Simulation summary

CaHI [P63/mmc]
functional: PET-OMAD-S (machine-learned potential)
volume: 21.5 Å³/atom
experimental value: CaHI (P4/nmm): volume = 24.70 Å³/atom (diffraction)

ZrSiO4 [Cmmm]
functional: PBE
volume: 10.6 Å³/atom
experimental value: ZrSiO4 (I41/amd): volume = 10.90 Å³/atom (diffraction)

PdFe [#221]
functional: PBE
remark: not the ground state
volume: 14.2 Å³/atom

gray tin (tin)
functional: PW91
volume: 36.4 Å³/atom
experimental value: volume = 34.19 Å³/atom (diffraction)

HfMo3N4 [P2/m]
functional: PBE
volume: 10.5 Å³/atom

HfWN2 [#187]
functional: PET-OMAD-S (machine-learned potential)
volume: 10.6 Å³/atom

VTi3Si3Ge [Pm]
functional: PET-OMAD-S (machine-learned potential)
volume: 14.2 Å³/atom

SrSi2 [P4332]
functional: PET-OMat-S (machine-learned potential)
volume: 23.5 Å³/atom
experimental value: volume = 23.26 Å³/atom (diffraction)